Mg4Zn3Ga (space group R-3m) was studied in r2SCAN, where its density of states at the Fermi level equals 0.32 per eV per atom.
Within r2SCAN, Sr2AuZn (space group P21/m) is found to have a formation energy of -0.52 eV/atom.
Y3Pd3Al8 (space group C2/m) was studied in r2SCAN, where its maximum ρλ over the transport axes equals 35.1 ×10⁻¹⁶ Ω m².
Within r2SCAN, Pu(NO2)3 (space group R3m) is found to have a magnetic moment of 0.00 μ_B/atom.
Ag2SbAsS4 (space group Imma) was studied in r2SCAN, where its optical reflectivity R at 450 nm equals 57 %, its optical reflectivity R at 550 nm equals 57 %, its optical reflectivity R at 633 nm equals 55 % and its optical reflectivity R at 650 nm equals 54 %.
Within r2SCAN+rVV10, BiNi2Te3 (space group P-3m1) is found to have an optical reflectivity R at 450 nm of 57 %, an optical reflectivity R at 550 nm of 62 %, an optical reflectivity R at 633 nm of 64 % and an optical reflectivity R at 650 nm of 63 %.
Ba3YIn4 (space group P4/mmm) was studied in r2SCAN (remark: metallic, and in good metals electrons carry most of the heat), where its K/μ equals 2.01, its longitudinal wave velocity equals 3.01 km s⁻¹, its shear wave velocity equals 1.65 km s⁻¹, its mean sound velocity vm equals 1.84 km s⁻¹, its Debye temp. equals 167 K and its minimum lattice thermal conductivity κ_min equals 0.33 W/m·K.
Sr3Zn2Bi4 (space group C2/m) was studied in r2SCAN+rVV10, where its Zn 3d PDOS per atom integrated over occupied states equals 10, its occupied Zn 3d band center relative to the Fermi level equals -7.37 eV, its Bi 6s PDOS per atom integrated over occupied states equals 1.8, its occupied Bi 6s band center relative to the Fermi level equals -10.78 eV, its Bi 6p PDOS per atom integrated over occupied states equals 4.4 and its occupied Bi 6p band center relative to the Fermi level equals -2.10 eV.
ordered MoSe0.5S1.5 (space group P-6m2) was studied in HSE06, where its theoretical VBM–CBM gap equals 1.23 eV. Measurements on MoSe0.5S1.5 (alloy, P63/mmc) find an optical gap of 1.79 eV (1 layer, photoluminescence).
Within r2SCAN shifted to the HSE06 gap, La4Cu6MnS10 (space group P-1) is found to have a refractive index for 589 nm light polarised at an angle of 11° to the a-axis of 2.97, a refractive index at 589 nm nearly normal to the ac plane of 3.05 and a refractive index at 26° from [001] at a wavelength of 589 nm of 3.08.
PtZn5 (space group C2/m) was studied in r2SCAN, where its mean Bader effective charge QB of Pt equals -1.13 e and its mean Bader effective charge QB of Zn equals 0.23 e.
Within r2SCAN, Au6Zn5Sn (space group P2/m) is found to have an atomic volume of 16.7 Å³ per atom.